Calculated properties

We ran DFT-PBE on a two-dimensional (2D) nanosheet of ordered MoSe1.75S0.25 (remark: doubtful) and found that its electron affinity is 3.70 eV.
We ran DFT-PBE on the (10-10) surface plane of wurtzite GaN (slab thickness = 13.9 Å) and found that its electron affinity is 4.20 eV. When it is measured, the electron affinity is 4.06 eV ((10-10) face, scanning tunnelling spectroscopy in vacuum).
When a sheet of PbSnI6 [R3] (2 layers) is calculated with r2SCAN+rVV10, the electron affinity is 5.42 eV.
We ran optB88-vdW on a two-dimensional (2D) nanosheet of monoclinic MoW3S6Se2 [Cm] (1L) (remark: doubtful) and found that its electron affinity is 4.01 eV.